Simulation summary

compound; space group; case; lab value; theory; remark; result
Al1 Ir1 Y1; Imma, orthorhombic; -; -; rev-vdW-DF2; -; density of states within about 0.4 eV of the Fermi level 0.627 states/eV per atom
Co1 Fe1 Ni1 Pd1; Pmmm, orthorhombic; -; -; PW91; -; "density of states within about 0.4 eV of the Fermi level 0.776 states/eV per atom; spin polarisation near the Fermi level -54.81 %; largest spin moment on one atom 2.886 μB"
C2 Hf2 N2 Nb1 Ta1; R3m, rhombohedral; (1+1) SL; -; PET-OMat-S (machine-learned potential); -; bulk modulus 264 GPa
Mo1 Se1 Te1; -; two-dimensional structure, bilayer, parallel stacking, Se over Te; -; HSE06; -; calculated smallest direct gap 1.311 eV
rutile niobium(IV) oxide; P42/mnm, tetragonal; -; formation enthalpy -797 kJ/mol (rutile type); LDA; doubtful: it includes the strain energy of another functional's geometry; energy of formation -2.90 eV per atom
cadmium(II) chloride (CdCl2); -; two-dimensional structure, bilayer, 180° twist, Cl on top of Cd; -; PBE+D3(BJ); -; ionization potential 7.97 eV
Co2 Ir1 Pd1 Si4; Pm, monoclinic; (1+1) SL; -; PBE; -; "density 8.319 g/cm³; mean distance to the nearest neighbour 2.312 Å; lattice constant a 5.381 Å; lattice constant b 3.219 Å; lattice constant c 6.094 Å; β of the conventional cell 90.23 °"
Ag1 Cl2 Na1; P4/nmm, tetragonal; (4+4) SL; -; PBE; doubtful: it includes the strain energy of another functional's geometry; energy of formation -1.32 eV per atom
In2 S1 Se1; -; two-dimensional structure, bilayer, 180° twist, Se on top of In; -; HSE06@PBE; -; calculated smallest direct gap 1.944 eV
Cd1 Pb3 Se4; C2/m, monoclinic; -; -; GFN1-xTB (tight binding); -; bulk modulus 72 GPa
BaPtAs; P63/mmc; -; -; LDA; -; "density 9.034 g/cm³; mean distance to the nearest neighbour 2.785 Å; lattice constant a 4.273 Å; lattice constant c 9.468 Å; mean distance from Ba to its 12 nearest neighbours 3.419 Å"
Cd1 Se2 Te2 Zn3; P3m1, trigonal; -; -; PET-OMat-S+D3(BJ) (machine-learned potential); -; "shear modulus (Hill average) 17.81 GPa; Young's modulus (Hill average) 47.78 GPa; elastic constant C11 72.96 GPa; elastic constant C12 38.97 GPa; elastic constant C13 32.57 GPa; elastic constant C33 99.36 GPa"
B3 Fe2 Pt1; Cmcm, orthorhombic; -; -; PBE; not the ground state; largest spin moment on one atom 0.708 μB
wurtzite zinc telluride; -; -; ZnTe (phase not stated): hole mass 0.6 m_e (300 K, zincblende and wurtzite not distinguished); GLLB-SC; -; hole mass (harmonic mean over directions) 0.243 m_e
Nb1 Pb2 S4 Ta1; P-6m2, hexagonal; (1+1) SL; -; PBE; -; calculated band gap 0.00 eV
Bi1 Sb1 Te3; -; two-dimensional structure, bilayer, one layer rotated by 180°, Te over deeper-lying Te; -; HSE06; doubtful; electron affinity 4.17 eV
Hf1 N4 Zr3; Cmmm, orthorhombic; -; -; r2SCAN; -; density of states within about 0.4 eV of the Fermi level 0.318 states/eV per atom
Cd1 S2 Zn1; P4/mmm, tetragonal; (1+1) SL; -; PBE; -; density of states within about 0.4 eV of the Fermi level 0.116 states/eV per atom
indium(II) sulfide (InS); -; two-dimensional structure, double layer, 180° relative rotation, S facing a hollow of the other layer; -; PBE+D3(BJ); -; binding energy of the two layers 0.289 J/m²
Al1 As2 Ga1 In1 Sb1; Pmn21, orthorhombic; (2+2) SL; -; PBE; -; "density 4.820 g/cm³; mean distance to the nearest neighbour 2.567 Å; lattice constant a 4.302 Å; lattice constant b 8.538 Å; lattice constant c 18.12 Å; mean distance from Ga to its 4 nearest neighbours 2.572 Å"
hcp niobium metal; P63/mmc, hexagonal; -; Nb (Im-3m): volume 18.56 Å³/atom (diffraction); MACE-MPA-0 (machine-learned potential); -; volume 18.8 Å³ per atom
CuAu-ordered InGaSb2; -; -; Ga0.5In0.5Sb (alloy, F-43m): band gap 0.34 eV; r²SCAN+D3(BJ); -; calculated band gap 0.00 eV
Nb1 S1 Se1; -; two-dimensional structure, bilayer, parallel stacking, Se over S; -; LDA; doubtful; work function 6.07 eV
N2 Nb1 Ta1; Imm2, orthorhombic; (1+1) SL; -; MACE-MPA-0 (machine-learned potential); -; energy of formation -0.99 eV per atom
IrPtNi2GeSi3; Pm; 1 + 1 superlattice; -; PBEsol; -; density of states within about 0.4 eV of the Fermi level 0.265 states/eV per atom
Co2 Fe2 N1; P4/mmm, tetragonal; -; -; PBEsol; -; net moment 1.59 μB per atom
As1 Cd2 Eu1 Sb1; P-3m1, trigonal; (2+2) SL; -; PBE; -; "density 6.832 g/cm³; mean distance to the nearest neighbour 2.906 Å; lattice constant a 4.648 Å; lattice constant c 14.90 Å; mean distance from As to its 7 nearest neighbours 2.963 Å; mean distance from Sb to its 7 nearest neighbours 3.079 Å"
C4 Mo1 Si2 W1; P3m1, trigonal; (1+1) SL; -; PW91; -; density of states within about 0.4 eV of the Fermi level 0.434 states/eV per atom
TaTiNb2C2; P3m1; 1 + 1 superlattice; -; PET-OMat-S (machine-learned potential); -; bulk modulus 194 GPa
cuprite-type argentous oxide; -; -; formation enthalpy -30.5 kJ/mol (298 K); r2SCAN; doubtful; energy of formation -0.18 eV per atom
yttrium orthoscandate (YScO3); P-3m1, trigonal; (2+2) SL; YScO3 (perovskite, Pnma): density 4.931 g/cm³ (from unit-cell volume); PBEsol; -; "density 5.043 g/cm³; mean distance to the nearest neighbour 2.181 Å; lattice constant a 3.510 Å; lattice constant c 11.23 Å; mean distance from Y to its 7 nearest neighbours 2.318 Å; mean distance from Sc to its 7 nearest neighbours 2.239 Å"
Cd1 Se1 Te1 Zn1; R3m, rhombohedral; -; -; PET-MAD-S 1.6 (machine-learned potential); -; energy of formation -0.69 eV per atom